According to r2SCANh, AgTiNS in Pmmn has a V/N of 14.7 A^3/atom.

At the DFT-r2SCAN level, Si₂BAs in I4̄2d, #122 shows a V/N of 16.2 A^3/atom.

At the DFT-r2SCAN level, ZrAg₃Si in Cmcm, #63 shows a V/N of 17.9 A^3/atom.

At the DFT-r2SCAN level, MnCo₂CuInSi in R3m, #160 shows a V/N of 13.4 A^3/atom.

According to DFT-r2SCAN, Ni₂B in Fddd, #70 has a V/N of 8.5 A^3/atom. In the lab, Ni2B (I4/mcm) shows a volume of 8.82 Å³/atom (diffraction).

According to DFT-r2SCAN, SrZnSn5 in P3m1 has a V/N of 32.3 A^3/atom.

At the r2SCAN+rVV10 level, LaBiZnO₄ in P2₁, #4 (non-spin-polarized) shows a V/N of 15.9 A^3/atom.

At the r2SCAN+rVV10 level, LaTiAs₂ in P3̄m1, #164 shows a V/N of 23.3 A^3/atom.

According to r2SCAN+U, LiFe(SO₄)F in P1̄, #2 has a V/N of 11.1 A^3/atom.

According to r2SCAN+U, Sr₃MnO₅ in Immm, #71 has a V/N of 13.9 A^3/atom.

At the r2SCAN+rVV10 level, CuAu₂TiSe₄ in P2/m, #10 shows a V/N of 23.5 A^3/atom.

At the DFT-r2SCAN level, InMo₃F₁₂ in R3̄, #148 shows a V/N of 14.2 A^3/atom.

At the DFT-r2SCAN level, InNbO₃ in P1̄, #2 shows a V/N of 14.3 A^3/atom.

At the DFT-r2SCAN level, Ag6Sn in P3 (no spin) shows a V/N of 18.1 A^3/atom.

At the DFT-r2SCAN level, Fe₂CoNi₃B₃ in Fmmm, #69 shows a V/N of 8.8 A^3/atom.

According to DFT-r2SCAN, TaV₃Cr₂B₄ in I4/m, #87 has a V/N of 9.9 A^3/atom.

According to DFT-r2SCAN, SrAuSnF₇ in Pmmm, #47 has a V/N of 20.2 A^3/atom.

At the r2SCAN+U+rVV10 level, V₂OCl₄ in Pnna, #52 shows a V/N of 20.6 A^3/atom.

According to r2SCAN+U, ZrV2O5 in Pmc21 has a V/N of 10.2 A^3/atom.

According to DFT-r2SCAN, Zn₂SiO₄ in Fd3̄m, #227 has a V/N of 9.6 A^3/atom. In experiments on Zn2SiO4 (R-3), the volume is 12.52 Å³/atom (diffraction).

According to r2SCAN+rVV10, LaYHfSe₅ in P2₁/c, #14 has a V/N of 23.9 A^3/atom.

At the r2SCAN+rVV10 level, LaSb₂ in C2/m, #12 (non-spin-polarized) shows a V/N of 29.9 A^3/atom.

According to r2SCAN+rVV10, Gd₂PdAuSe₅ in P1, #1 has a V/N of 23.9 A^3/atom.

At the r2SCAN+rVV10 level, NbAsO₃ in C2/c, #15 shows a V/N of 14.0 A^3/atom.